Computed values

formula & symmetry & theory & result & expt. \\
\hline
ScSe$_{2}$ & C2/m, #12 & HSE06 & calculated least direct gap 1.70 eV; calculated band gap with spin-orbit coupling 0.89 eV & - \\
HfSnO$_{4}$ & Cmmm, #65 & HSE06 & calculated least direct gap 4.17 eV & - \\
Al$_{4}$SiC$_{4}$ & Pnma, #62 & HSE06 & calculated least direct gap 2.07 eV; density 3.05 g/cm³; energy above competing phases 32 meV/atom & Al4SiC4 (hexagonal, P63mc): density = 3.03 g/cm³; Al4SiC4 (hexagonal wurtzite-type Al4SiC4, P63mc): smallest direct gap = 3.2 eV (phase modulated spectroscopic ellipsometry) \\
Ba$_{2}$Hf$_{3}$O$_{8}$ & C2/m, #12 & r²SCAN & calculated least direct gap 4.76 eV & - \\
Cs2V5O13 & I4mm & r2SCAN+U+rVV10 & calculated least direct gap 1.46 eV & - \\
Pb$_{4}$Bi$_{2}$Se$_{7}$ & R-3m, #166 & HSE06 & calculated least direct gap 0.82 eV; calculated band gap with spin-orbit coupling 0.26 eV & - \\
C2F6 & C2/m & HSE06 & calculated least direct gap 11.92 eV & - \\
Li$_{2}$ZnSnO$_{4}$ & P2/m, #10 & HSE06 & calculated least direct gap 3.96 eV; density 5.48 g/cm³; energy above competing phases 55 meV/atom & - \\